DFT results

crystal, space group, case, functional, remark, result, experimental value
Hf2N, "Pnnm, No. 58", "(001) surface, 4.8-Å-thick slab", r2SCAN, -, mean distance to the nearest neighbour 2.112 Å; distance between the film's outermost nuclei 3.087 Å; shortest distance between two atoms 2.060 Å, -
Nb2Fe3Al, "P6_3/mmc, No. 194", -, optB88-vdW, -, computed band gap 0.0 eV, -
GaCl, C2/m, "sheet, 4 layers", r2SCAN+D3(BJ), -, hole mass (harmonic mean over directions) 0.113 m_e, -
Ca2Pt3AlSi4, "C222, No. 21", "substitutional nickel impurity at the platinum site (4-fold site), substituted fraction x = 1/9", HSE06, -, density of states within about 0.4 eV of the Fermi level 0.293 states/eV per atom, -
Ba2Pt6SnGe, C2/m, -, AM05, -, density of states within about 0.4 eV of the Fermi level 0.342 states/eV per atom, -
BaMoO4, "P2_1/m, No. 11", -, HLE16, doubtful, hole mass (harmonic mean over directions) 5.365 m_e, -
SnGe, P-1, "neutral Ge vacancy (site 2 of 3), 24-atom cell", r2SCAN, -, density of states within about 0.4 eV of the Fermi level 0.199 states/eV per atom, -
Ca2Ag, "Pnma, No. 62", -, r2SCAN, -, density of states within about 0.4 eV of the Fermi level 0.742 states/eV per atom, -
Li4Ca2MgSi2N6, C2/m, "In substituting for Si, 1 in 4", vdW-DF-cx, "doubtful: the moment doesn't fit the electron count, so bands are partly filled on this k-mesh", computed widest gap near the Fermi level 3.013 eV; computed gap between filled and empty levels 0.000 eV, -
wurtzite MgTe, -, "substitutional yttrium impurity at the magnesium site, substituted fraction x = 1/24", PBEsol, "doubtful: the moment doesn't fit the electron count, so bands are partly filled on this k-mesh", net spin moment of the cell 0.750 μB; largest spin moment on one atom 0.270 μB, -
Co3Pd, "P6_3/mmc, No. 194", "(0001) surface, 8.2-Å-thick slab", r2SCAN, -, magnetic moment 1.5 μB/atom, -
ScInGaN3, "C2/m, No. 12", "substitutional tin impurity at the gallium site (site 1 of 2), substituted fraction x = 1/4", PBEsol, -, substitution energy 1.6 eV, -
MnCr2TiSe6, "R3, No. 146", "substitutional zinc impurity at the chromium site (site 1 of 2), substituted fraction x = 1/6", r2SCAN, -, net spin moment of the cell 1 μB; largest spin moment on one atom 4.170 μB, -
beta-SrCN2, "R-3m, No. 166", "(11-20) surface, 5.9-Å-thick slab", N12-SX, -, computed band gap 2.9 eV, -
Pd4Cu3Ga2, P-3m1, "(10-10) surface, 3.6 Å film", PBEsol, -, surface energy 1.7 J/m2, -
Ta3Mo5, Im-3m, "neutral Mo vacancy (next to 8 Mo), 32-atom cell", r2SCAN+SOC, -, density of states within about 0.4 eV of the Fermi level 0.677 states/eV per atom, -
FeNiSe4, "C2/m, No. 12", "freestanding sheet, 1 ML", LDA, doubtful: it includes the strain energy of another functional's geometry, formation energy -0.2 eV/atom, -
Ba2AuCuAs2, "P-6m2, No. 187", -, r2SCAN, -, lattice constant a 4.472 Å; lattice constant c 9.174 Å, -
VMnFeCo, F-43m, "(110) surface, 6.0 Å film", PBEsol, doubtful, work function 4.8 eV, -
TiGeO4, "I-4m2, No. 119", "(100) surface, 7.4-Å-thick slab", r2SCAN, -, surface energy 0.9 J/m2, -
UTcC2, "Pnma, No. 62", "(001) surface, 11.0-Å-thick slab", r2SCAN, -, mean distance to the nearest neighbour 2.112 Å; distance between the film's outermost nuclei 10.28 Å; shortest distance between two atoms 1.901 Å, -
Cu3AsSe4, "I-42m, No. 121", "substitutional nickel impurity at the copper site (site 2 of 2), substituted fraction x = 1/12", PBEsol, -, density of states within about 0.4 eV of the Fermi level 0.437 states/eV per atom, -
Ba2ZrSnO6, "Fm-3m, No. 225", -, r2SCAN, -, lattice constant a 8.331 Å, -
ordered NbWS1.5Se2.5, "Pm, No. 6", "substitutional arsenic impurity at the selenium site (site 1 of 5), substituted fraction x = 1/10", r2SCAN+D3(BJ), -, lattice constant a 5.790 Å; lattice constant b 3.341 Å; lattice constant c 12.61 Å; mean distance from the doped site to its 3 nearest neighbours 2.550 Å; change in volume per atom -0.346 %, -
β-Cr2N, "P-31m, No. 162", "(10-10) surface, 8.2-Å-thick slab", LDA, doubtful: it includes the strain energy of another functional's geometry, surface energy 3.1 J/m2, -
In8N3As5, "I-4m2, No. 119", "substitutional silicon impurity at the arsenic site (site 1 of 2), substituted fraction x = 1/10", PBEsol, -, substitution energy 1.2 eV, -
MnFe3, I4/mmm, "(100) surface, 3.4 Å film", r2SCAN, -, computed band gap 0.0 eV, -
ordered Sr0.75Ca0.25S, "Cmmm, No. 65", -, PET-OMat-S (machine-learned potential), -, shear modulus (Hill average) 33.43 GPa; Young's modulus (Hill average) 82.09 GPa; Poisson's ratio (Hill average) 0.228; longitudinal speed of sound in a polycrystal 5.324 km/s; transverse speed of sound in a polycrystal 3.161 km/s; elastic Debye temperature 348.5 K, -
Hf2TaSi2, P4/mbm, -, r2SCAN, -, lattice constant a 6.802 Å; lattice constant c 3.694 Å; density 11.54 g/cm³; mean distance to the nearest neighbour 2.569 Å; shortest distance between two atoms 2.415 Å, -
ordered RbPt2Se1.5S1.5, "P1, No. 1", -, HSE06, -, electron effective mass 0.43 m_e, -
ZnSe, "P4_2/mnm, No. 136", "(110) surface, 12.1-Å-thick slab", HSE06, doubtful: the cell's symmetry or starting geometry may have kept it from a lower structure, electron affinity 4.7 eV, "ZnSe (F-43m): electron affinity = 4.12 eV ((110) face, photoemission ionisation energy minus band gap)"
Ti3Pt2PdZn2Al, "Amm2, No. 38", -, AM05, -, density of states within about 0.4 eV of the Fermi level 0.669 states/eV per atom, -